Simulation summary

1. B2 rhodium aluminide (Pm-3m), +2% (111) biaxial strain: PET-OMat-S (machine-learned potential) (remark: without LO-TO splitting) highest zone-center phonon 288 cm-1
2. AgNO3 (R-3c): hybrid DFT (HSE06) (remark: without LO-TO splitting) highest zone-center phonon 1405 cm-1
3. In4GaAsSb4 (Imm2), at 3 GPa: PET-OMat-S (machine-learned potential) (remark: without LO-TO splitting) highest zone-center phonon 211 cm-1
4. ordered Si0.5Ge0.5 (P3m1), pressure: 4.5 GPa: B3LYP (remark: without LO-TO splitting) highest zone-center phonon 431 cm-1 [measured: Si0.5Ge0.5 (diamond-type random alloy, Fd-3m): highest zone-centre phonon 490 cm⁻¹ (film, 300 K, Raman scattering)]
5. carbon (C) (Fd-3m), +2.4% [111] uniaxial strain, lateral dimensions fixed: DFT (PBEsol) (remark: without LO-TO splitting) highest zone-center phonon 1297 cm-1 [measured: unstrained C (diamond, Fd-3m): highest zone-centre phonon 1332 cm⁻¹ (single crystal, Raman)]
6. LaFBr2 (P63/mmc): PBEsol+D3(BJ) (remark: doubtful: it relaxed to a cell whose proportions differ from the given one's by over 8%; without LO-TO splitting) highest zone-center phonon 340 cm-1
7. Rb2ZrCl2I4 (C2/m), (001) biaxial strain, ε_∥ = +1.5%, ε_⊥ = 0: hybrid DFT (HSE06) (remark: without LO-TO splitting) highest zone-center phonon 306 cm-1
8. WCu5 (P-62m): PET-OMAD-S (machine-learned potential) (remark: without LO-TO splitting) highest zone-center phonon 231 cm-1
9. MgInBr2Cl (P4/mmm): DFT (LDA) (remark: without LO-TO splitting) highest zone-center phonon 366 cm-1
10. TiCuCoAl (F-43m), in the TiIrCoAl lattice: DFT (PBEsol) (remark: without LO-TO splitting) highest zone-center phonon 296 cm-1
11. Sr6Cu2AuBi3 (Immm), in the Ca6Cu2AuBi3 lattice: DFT (PBEsol) (remark: without LO-TO splitting) highest zone-center phonon 165 cm-1
12. ZrAlSb2 (Amm2): DFT (PBEsol) (remark: without LO-TO splitting) highest zone-center phonon 287 cm-1